DFT results

crystal  symmetry  case  theory  calculated E_gap [eV]  measured
indium aluminum arsenide In2AlAs3  Imm2  (100) surface, slab thickness = 8.4 Å  PBEsol  1.09  -
gallium aluminum nitride Ga2AlN3  P3m1  (11-20) surface, slab thickness = 7.9 Å  HSE06@PBE  3.01  Ga2AlN3 (alloy, P63mc): band gap = 4.09 eV (film, photoluminescence peak)
(0001)-oriented corundum-type indium(III) sulfide surface  -  slab thickness = 8.9 Å  PBE  1.78  bulk In2S3 (β, I41/amd): band gap = 2.1 eV (indirect)
Si2N2O (disilicon dinitride oxide)  Cmc2_1  (110) surface, slab thickness = 4.7 Å  PBE  3.30  -
lead lanthanum oxide PbLa2O4  Cmcm  -  HSE06@PBE  3.81  -
(100)-oriented ordered Ge0.8Si0.2 surface  C2/m  5.8 Å slab, dangling bonds saturated with H  HSE06@PBE  2.34  bulk Ge0.8Si0.2 (alloy, Fd-3m): band gap = 0.86 eV (single crystal)
lead tin telluride PbSnTe2  P4/mmm  (110) surface, slab thickness = 9.7 Å  PBE  0.35  -
Cr2Si2Te5S  -  isolated sheet  PBE  0.65  -
BAs (boron arsenide)  P6_3/mmc  isolated sheet, 3L  HSE06  0.35  bulk BAs (zincblende, F-43m): band gap = 1.82 eV
MoWS2Se2  Pm  isolated sheet, 2L  HSE06@PBE  1.44  MoWS2Se2 (alloy, P63/mmc): optical gap = 1.74 eV (nanostructure, UV-Vis absorbance)
(010)-oriented intermetallic IrPd3 surface  P2_1/m  slab thickness = 3.9 Å  LDA  0.00  -
BeTe  F-43m  (110) surface, 13.9 Å film  revPBE  1.60  bulk BeTe (F-43m): band gap = 2.8 eV (indirect)